Formula, Space group, Functional, Result, observed
rock-salt lithium fluoride, -, DFT-PBEsol, theoretical smallest direct gap 9.02 eV, band gap 14.2 eV
KNb3O8, Cmcm, B3LYP, top Γ-point phonon frequency ν_max with the long-range dipole-dipole (LO-TO) correction 1006 cm⁻¹, -
CaTa4O11, P6_322, B3LYP, a 6.273 Å; c-axis lattice parameter 12.332 Å, "a = 6.23, c = 12.22 Å (calciotantite)"
ferric selenite, P6_3/m, DFT-PBEsol, a 7.913 Å; c-axis lattice parameter 7.331 Å, "a = 7.872, c = 7.326 Å (single crystal, single-crystal X-ray diffraction)"
M-type hexaferrite BaFe12O19, -, LAK, atomic volume 11.1 A^3/atom, volume 10.75 Å³/atom (diffraction)
monoclinic lanthanum vanadate, -, vdW-DF3-opt2, formation energy -3.22 eV/atom, -
orthorhombic silicon disulfide, -, DFT-HSE06, theoretical smallest direct gap 4.66 eV, -
CeRhAs, Pnma, vdW-DF-cx, shear modulus of a randomly oriented polycrystal 34.7 GPa; orientation-averaged Young's modulus 93.2 GPa; effective isotropic Poisson ratio 0.344; stiffness matrix element C11 75.3 GPa; stiffness matrix element C12 75.2 GPa; stiffness matrix element C13 96.9 GPa, -